Computed values

Compound	Space group	System	Theory	Remark	Result	measured
cubic CsO4Cl	F-43m	+1% uniaxial strain along [110]	r2SCAN	-	average volume per atom 20.3 Å3/atom	unstrained CsO4Cl (F-43m): volume 21.01 Å³/atom (diffraction)
Fe2PtNi	P2/m	-	PBE	-	total magnetic moment per atom 1.60 μ_B/atom	-
TiMoTe4	P-6m2	+1.5% biaxial strain in the (0001) plane	rev-vdW-DF2	-	near-Fermi-level density of states (DOS, window half-width ≈ 0.2 eV) 0.304 states/eV per atom; E_strain 4.199 meV atom⁻¹; average in-plane normal stress (+ tensile, − compressive) 1.731 GPa	-
orthorhombic ScVSi2	Pmma	at 5 GPa	PBE	-	near-Fermi-level density of states (DOS, window half-width ≈ 0.2 eV) 0.880 states/eV per atom	-
orthorhombic ZrSn2GeO8	Cmm2	-	LDA+U	-	calculated Eg 1.64 eV	-
monoclinic Ni4GeSi3	P2_1	-	PET-OMat-S (machine-learned potential)	doubtful: it relaxed to a cell whose proportions differ from the given one's by over 8%	lowest zone-center optical phonon frequency (negative if imaginary) 97.39 cm-1	-
tetragonal Na2Mn2AsSb	P4mm	-1.2% uniaxial strain along [110]	PBEsol	-	average volume per atom 20.8 Å3/atom	-
V2Se5	I4/mmm	-	PBEsol	-	near-Fermi-level density of states (DOS, window half-width ≈ 0.2 eV) 0.761 states/eV per atom	-